Computed values

| crystal | symmetry | theory | volume [Å³/atom] | experiment |
|---|---|---|---|---|
| YbCl2 | Pbca | RPBE | 28 | volume 25.61 Å³/atom (diffraction) |
| half-Heusler GdPdBi | - | optB86b-vdW | 25 | - |
| filled skutterudite PrRu4P12 | - | revPBE | 16 | - |
| LaAu2Ge2 | I4/mmm | vdW-DF2 | 24 | - |